Calculations on Ni3Ge (P63/mmc) with DFT-LDA (remark: without LO-TO splitting) yield a top zone-centre optical mode of 317 cm⁻¹.
Calculations on Ba$_4$S$_3$O (C2/m) (lattice fixed to that of Ra$_4$S$_3$O) with DFT (PBEsol) (remark: without LO-TO splitting) yield a top zone-centre optical mode of 252 cm⁻¹.
Calculations on WC-type RuB (ε$_{biax}$ = +2.4% in the (11-20) plane) with DFT (PBEsol) (remark: without LO-TO splitting) yield a top zone-centre optical mode of 520 cm⁻¹.
Calculations on zinc-blende GaN (at 12 GPa) with r2SCAN meta-GGA (remark: without LO-TO splitting) yield a top zone-centre optical mode of 590 cm⁻¹. When GaN (F-43m) at ambient pressure is measured, the highest zone-centre phonon is 552 cm⁻¹.
With BEEF-vdW, we obtain for Ca$_2$BiSb$_2$ (Immm) (remark: without LO-TO splitting) a top zone-centre optical mode of 167 cm⁻¹.
Calculations on Na$_8$SF$_6$ (R-3) (lattice fixed to that of Ag$_8$SF$_6$) with PET-MAD-S 1.6 (machine-learned potential) (remark: without LO-TO splitting) yield a top zone-centre optical mode of 349 cm⁻¹.
With DFT-LDA, we obtain for CsCl-type KH (ε$_{biax}$ = +2.4% in the (001) plane) (remark: without LO-TO splitting) a top zone-centre optical mode of 443 cm⁻¹.
With PET-OMat-S (machine-learned potential), we obtain for CuAl2-type FeGe$_2$ (under uniaxial strain of -0.8% in the [001] direction) (remark: without LO-TO splitting) a top zone-centre optical mode of 296 cm⁻¹.